formula; symmetry; case; method; volume [Å³/atom]; lab value
Ru3Ta2La; P4/mmm, tetragonal; -; r²SCAN+SOC; 17.9; -
HfZrIr2As2; P-4m2; -; revPBE0; 19.0; -
Pt2TaS3Se3; P3m1, trigonal; ε_[1-100] = -2.4%, uniaxial; rVV10; 21.1; -
ordered Si0.5Ge0.5SSe; C2/m, monoclinic; -; r²SCAN+D3(BJ); 20.5; -
Pt5GaP; P4/mmm; -4.5% uniaxial strain along [110]; SevenNet-l3i5 (machine-learned potential); 15.3; -
ordered Mg0.5Cd0.5Te0.5S0.5; Cm, monoclinic; -; DFT (PBEsol); 28.1; -
Sr2RaS3; P-3m1, trigonal; -; DFT (PBEsol); 29.1; -
AuScGe; P63mc, hexagonal; ε_[11-20] = +0.5%, uniaxial; MACE-MPA-0 (machine-learned potential); 18.9; unstrained AuScGe (P63mc): volume = 18.34 Å³/atom (diffraction)
Zn3Hg2CdTe6; P3m1, trigonal; -; vdW-DF-cx; 32.2; -
HgNaLiF6; P312, trigonal; -; HSE06 hybrid DFT; 13.1; -
Al2AuNb; P4/mmm, tetragonal; -; revTPSS; 16.2; -
ZrSn3S5Se3; R3m; -; HSE06 hybrid DFT; 25.0; -
SiGe; Pmm2; -; GFN1-xTB (tight binding); 23.2; -
GeSc2Se4; R3m, rhombohedral; -; r²SCAN+rVV10; 24.5; -
Cs2P2S5O; Imm2, orthorhombic; -; HSE06 hybrid DFT; 32.4; -
Ca2CuGa; Fm-3m; -; HSE06 hybrid DFT; 24.2; -
TiSi3O8; Cmmm, orthorhombic; -; vdW-DF2; 9.0; -
Pb2Sn2SSe3; Pmm2; +1.5% uniaxial strain along [010]; BEEF-vdW; 29.9; -
CuS; F-43m, cubic; -; SCAN+rVV10; 16.9; CuS (P63/mmc): volume = 16.97 Å³/atom (diffraction)
ordered In0.4Al0.6As0.6Sb0.4; R3m, rhombohedral; -; HSE06 hybrid DFT; 27.5; -
HfSi3O8; C2/m, monoclinic; -; DFT-LDA; 8.8; -
Ti2Ba3S6; I4/mmm, tetragonal; -; DFT (PBEsol); 24.6; -
MoC; Cmcm, orthorhombic; -; optB88-vdW; 11.3; -
wurtzite InAs; P63mc; +2% uniaxial strain along [11-20]; PET-MAD-S 1.6 (machine-learned potential); 28.7; unstrained InAs (F-43m): volume = 27.79 Å³/atom (diffraction)
Ga3BNP3; Cm; -; HSE06 hybrid DFT; 15.8; -
NiSe; P42/mmc; -; r²SCAN+rVV10; 18.2; NiSe (P63/mmc): volume = 15.51 Å³/atom (diffraction)
ZnSr3Ge3Si2; P-62m, hexagonal; -; DFT (PBEsol); 22.7; -
Sn2In7; P-31m, trigonal; -; r²SCAN+SOC; 26.5; -
CrB-type YSi; -; -; MACE-MPA-0 (machine-learned potential); 21.7; -
CuScSSe; C2/m, monoclinic; -; SevenNet-l3i5+D3(BJ) (machine-learned potential); 18.8; -
Al2B2N2SbAs; Cm, monoclinic; -; r2SCAN meta-GGA; 13.4; -
Sc4Se3STe2; C2; -2% biaxial strain in the (010) plane; HSE03+SOC; 25.9; -